rhombohedral perovskite KNbO$_{3}$; AM05; CBM effective mass 0.93 m₀
TiMo$_{3}$S$_{8}$ (space group P$\bar{6}$m2), -1% biaxial strain parallel to (0001); PBE (remark: doubtful: the average over energy may be far from the value at the Fermi level itself, and can even change the other way); density of states within about 0.4 eV of the Fermi energy 0.128 states/eV per atom
Co$_{2}$GaAlO$_{5}$ (space group P6$_{3}$/mmc); r2SCAN; computed band gap on the k-point mesh, which may exceed the true gap (0 if below 0.1 eV) 0.87 eV
Ta$_{2}$HfSi$_{6}$ (space group C222); PBEsol; density of states within about 0.2 eV of the Fermi energy 0.209 states/eV per atom
Al2PAs (space group P-4m2), +2% uniaxial strain along [110]; GFN1-xTB (tight binding); ΔE vs. the undeformed cell 1.587 meV/atom; σ (uniaxial, tension positive) 1.219 GPa
InGaAlSb3 (space group Imm2); HSE06@PBE; computed band gap 0.88 eV
Ca$_{3}$LaGe$_{8}$ (space group P$\bar{4}$m2), +1% biaxial strain parallel to (100); PBE+D3; density of states within about 0.4 eV of the Fermi energy 0.332 states/eV per atom
Mg$_{2}$GeSiO$_{6}$ (space group R3), +2% biaxial strain parallel to (0001); PBEsol; mean biaxial stress (tension positive) 9.273 GPa
B2 MnPd (space group Pm$\bar{3}$m), under uniaxial strain of +1% in the [001] direction; PBEsol; total magnetic moment per atom 0.00 μ_B/atom
Ta$_{2}$NbN$_{3}$ (space group R32); SevenNet-l3i5 (machine-learned potential); B$_{0}$ 335 GPa
PdSnSb$_{2}$ (space group R3m); LDA; atomic volume 29.2 Å³/atom
Hf$_{3}$GeO$_{8}$ (space group P4/mmm); r2SCAN; atomic volume 10.4 Å³/atom
GeSiC$_{2}$ (space group P$\bar{6}$m2); LDA; atomic volume 14.4 Å³/atom
Pb2SSe (space group P4/nmm), +1.5% biaxial strain in the (001) plane, other dimensions held; HSE06; computed band gap 0.95 eV; vs measured: unstrained PbS0.5Se0.5 (alloy, Fm-3m): band gap = 0.33 eV (300 K)
Li$_{2}$MgNb$_{2}$O$_{7}$ (space group I4/mmm); r²SCAN+rVV10; atomic volume 11.4 Å³/atom
Sc$_{3}$GaO$_{6}$ (space group R3); PBE0; computed band gap 6.74 eV
CdI2-type SnSe$_{2}$, under uniaxial strain of -1.5% in the [0001] direction; HSE06; computed band gap 0.77 eV; vs measured: unstrained SnSe2 (1T layered hexagonal (trigonal), P-3m1): band gap = 1.0 eV (optical absorption)
MoVS$_{4}$ (space group P$\bar{6}$m2), +1% biaxial strain parallel to (0001); rev-vdW-DF2; total magnetic moment per atom 0.12 μ_B/atom
MnFeCo2Ni4 (space group Pmm2), +0.5% biaxial strain in the (010) plane; MEAM (force field); ΔE vs. the undeformed cell 0.374 meV/atom; mean biaxial stress (tension positive) 1.048 GPa
Na$_{5}$CoF$_{8}$ (space group R$\bar{3}$m); PBE+U; computed band gap on the k-point mesh, which may exceed the true gap (0 if below 0.1 eV) 1.98 eV
BiSbSeTe$_{2}$ (space group P1), +2.25% [100]/[001] shear strain; r²SCAN+D3(BJ); ΔE vs. the undeformed cell 1.256 meV/atom; shear stress τ 0.554 GPa
Ga$_{2}$Al$_{2}$Sb$_{3}$As (space group Amm2); PBE+D3; computed band gap 0.24 eV
Al3P2As (space group P3m1); r²SCAN+D3(BJ); lowest Γ-point phonon frequency excluding acoustic modes (imaginary reported as negative) 82.81 cm^-1; mean electronic dielectric constant ε$_{∞}$ 7.581
TaCrAlC (space group P$\bar{3}$m1), at 15 gigapascals; PBEsol; atomic volume 11.7 Å³/atom
TiSnTe$_{4}$ (space group P2/m), under uniaxial strain of -1% in the [010] direction; vdW-DF-cx; computed band gap 0.00 eV
Ba$_{2}$Ti$_{2}$Co$_{2}$As$_{4}$O (space group I4/mmm), -1.2% biaxial strain parallel to (001); CHGNet 0.3.0 (machine-learned potential); atomic volume 20.0 Å³/atom
BaCd$_{2}$P$_{2}$ (space group P$\bar{3}$m1); PBE; lowest Γ-point phonon frequency excluding acoustic modes (imaginary reported as negative) 67.29 cm^-1
TiHfGe$_{2}$Si$_{2}$ (space group C2); r2SCAN; density of states within about 0.2 eV of the Fermi energy 0.323 states/eV per atom
CdMg$_{5}$S$_{6}$ (space group Cmm2); HSE06@PBE; computed band gap 1.20 eV
TiMo$_{3}$N$_{4}$ (space group P$\bar{6}$m2); PBEsol; Fermi-level density of states 0.459 states/eV per atom; polycrystalline shear modulus in the Voigt-Reuss-Hill approximation 229.0 GPa; Young's modulus (Voigt–Reuss–Hill average) 565.1 GPa; C$_{11}$ 612.4 GPa; C$_{12}$ 197.8 GPa; C$_{13}$ 206.3 GPa
hexagonal La$_{2}$O$_{3}$ (space group P$\bar{3}$m1), at 3 gigapascals; vdW-DF-C09; computed band gap 3.80 eV; vs measured: La2O3 (P-3m1) at ambient pressure: band gap = 5.4 eV
W$_{3}$Mo$_{5}$N$_{8}$ (space group P$\bar{3}$m1); r2SCAN; lattice constant a 2.850 Å; unit-cell edge length c 22.96 Å; density ρ 11.75 g/cm3; average nearest-neighbour interatomic distance 2.158 Å; minimum first-shell coordination distance d$_{min}$ of Mo 2.146 Å; maximum distance from Mo to its first-shell neighbors 2.255 Å